Simulation summary

GeBiSbSe$_{4}$ in R3m, no. 160 by rev-vdW-DF2 → ΔH$_{f}$ -0.3 eV atom⁻¹
Cd$_{8}$SeS$_{3}$Te$_{4}$ in P3m1, no. 156 by Stillinger-Weber (force field) → shear modulus (VRH average) 25.71 GPa, Hill Young's modulus E$_{H}$ 65.54 GPa, C$_{11}$ 81.18 GPa, C$_{12}$ 31.63 GPa, C$_{13}$ 29.64 GPa, C$_{33}$ 92.33 GPa
rhombohedral ZIS by LDA → computed minimum direct band gap 0.209 eV [expt.: band gap 2.86 eV (single crystal, optical absorption at room temperature)]
L12 FeNi3 in Pm-3m, (111) surface, 4.0 Å film by MEAM (force field) → surface energy 1.9 J/m2
GeSi$_{5}$ in I-4m2, no. 119, Va$_{\mathrm{Si}}^{0}$ (site 1 of 3), 30-atom cell by PBE (remark: doubtful: the moment doesn't fit the electron count, so bands are partly filled on this k-mesh) → total spin magnetic moment of the cell 0.958 μB, largest on-site spin moment 0.087 μB
half-Heusler yttrium platinum antimonide, Sb$_{\mathrm{Y}}^{0}$, 24-atom cell, from the pure elements by PBE (remark: doubtful: it includes the strain energy of another functional's geometry) → formation energy 3.4 eV
ZrTiO4 in P2/c, (001) surface, 12.7 Å film by rigid-ion Morse (force field) → surface energy 1.4 J/m2
KVSe$_{2}$ (potassium vanadium selenide) in C2/c, no. 15, (001) face, 10.4 Å film by PBE (remark: doubtful: it includes the strain energy of another functional's geometry) → surface energy 0.7 J/m2
Ga$_{2}$PAs in P3m1, no. 156, (11-20) face, 7.9 Å film by HSE06@PBE → E$_{vac}$ − E$_{VBM}$ 5.7 eV
HgMgSeTe in R3m, (11-20) surface, 9.0 Å film by PBE+D3(BJ) → E$_{vac}$ − E$_{VBM}$ 5.4 eV
Sn$_{2}$Si$_{3}$Ge$_{5}$C$_{10}$ in C2, no. 5 by GFN1-xTB (tight binding) → volume per atom 12 A^3/atom
B1 lutetium mononitride by PBE → lattice parameter a 4.733 angstrom, mass per unit volume 11.84 g/cm3, ⟨d$_{NN}$⟩ 2.367 angstrom, shortest interatomic contact 2.367 angstrom [expt.: a = 4.756 Å (rock salt), density 11.6 g/cm³]